crystal & symmetry & case & measured & method & remark & result \\
\hline
Ba4Sb2Sn2AsP & P-1 & superlattice, 2/2 stacking & - & r2SCAN meta-GGA & - & formation enthalpy -0.99 eV atom⁻¹ \\
PbMgSeTe & P6_3mc & - & - & PET-OMat-S (machine-learned potential) & - & single-crystal elastic constant C44 3.95 GPa; highest Gamma-point phonon wavenumber of the calculated cell 254.4 cm-1; ν (Hill average) 0.365; polycrystalline longitudinal sound velocity 2.635 km/s; polycrystalline transverse sound velocity 1.214 km/s; Debye temperature from elastic wave velocities 126.8 K \\
MnPtSe2S2 & P2_1/m & superlattice, 2/2 stacking & - & HSE06 hybrid DFT & - & largest local magnetic moment (spin contribution) 3.688 μB \\
Ni2CuAl3 & Cmmm & - & - & r2SCAN meta-GGA & - & density of electronic states g(E) within roughly 0.4 eV on either side of the Fermi level 0.274 states/eV per atom \\
MnAlB & C2/m & - & - & DFT (PBEsol) & - & computed Eg 0.00 eV \\
Ag2AlInSe4 & P2_1 & superlattice, 2/2 stacking & - & DFT (PBEsol) & - & density of electronic states g(E) within roughly 0.4 eV on either side of the Fermi level 0.087 states/eV per atom \\
ZrPdPtSi2 & I-4m2 & - & - & r2SCAN meta-GGA & - & volume per atom 16.0 Å^3/atom \\
orthorhombic Ti3Sn & - & - & - & r2SCAN meta-GGA & - & formation enthalpy -0.34 eV atom⁻¹ \\
hexagonal dichromium nitride & - & - & volume 9.97 Å³/atom (diffraction) & DFT-LDA & - & volume per atom 9.2 Å^3/atom \\
gallium(III) telluride (Ga2Te3) & I4_1md & - & Ga2Te3 (sphalerite type, F-43m): band gap 1.1 eV & r2SCAN meta-GGA & - & computed Eg 1.28 eV \\
NbVRe2B4 & Amm2 & - & - & DFT (PBEsol) & - & density of electronic states g(E) within roughly 0.4 eV on either side of the Fermi level 0.427 states/eV per atom \\
1T-zirconium ditelluride & - & - & - & r2SCAN+rVV10 & - & computed Eg 0.00 eV \\
ordered GeSe0.5Te0.5 & - & freestanding sheet, bilayer, twist angle 180°, Se above subsurface Ge & - & DFT-LDA & - & adhesion energy between the two layers 0.383 J/m² \\
Po2Bi2S & - & freestanding sheet, two monolayers in the same orientation, polonium above sulfur & - & PBEsol+D3 & - & EA 4.49 eV \\
Ni3HgAl2 & P4/mmm & - & - & DFT (PBEsol) & - & density of electronic states g(E) within roughly 0.4 eV on either side of the Fermi level 0.479 states/eV per atom \\
Pt2AuZn & P4/mmm & - & - & r2SCAN meta-GGA & - & density of electronic states g(E) within roughly 0.4 eV on either side of the Fermi level 0.638 states/eV per atom \\
orthorhombic silicon disulfide & - & - & - & HSE06+D3 & - & computed Eg 4.05 eV \\
dichromium carbide (Cr2C) & I4/mcm & - & - & r2SCAN meta-GGA & - & formation enthalpy 0.19 eV atom⁻¹ \\
Ba2H2O2BrCl & P3m1 & 2 + 2 superlattice & - & HSE06+BSE & - & n(589 nm) with excitonic effects 1.824 \\
Hf2CrCd & P4/mmm & - & - & MACE-MPA-0 (machine-learned potential) & - & polycrystalline shear modulus in the Voigt-Reuss-Hill approximation 39.49 GPa; isotropic Young's modulus in the Voigt–Reuss–Hill (VRH) scheme 103.0 GPa; single-crystal elastic constant C11 168.8 GPa; single-crystal elastic constant C12 45.77 GPa; single-crystal elastic constant C13 74.23 GPa; single-crystal elastic constant C33 88.52 GPa \\
Rb2K2ZnCdPbSn & Cm & 2 + 2 superlattice & - & PBE0 & - & computed Eg 1.13 eV \\
AgIn3SbAsSe2 & Pmm2 & superlattice, 1/1 stacking & - & PET-OMAD-S (machine-learned potential) & - & Debye temperature from elastic wave velocities 187.1 K \\
Ag4PtAu & P-3m1 & superlattice, 3/3 stacking & - & PET-MAD-S 1.6 (machine-learned potential) & - & volume per atom 17.0 Å^3/atom \\
Ba2Cu3 & R-3m & - & - & vdW-DF & doubtful: it includes the strain energy of another functional's geometry & formation enthalpy -0.12 eV atom⁻¹ \\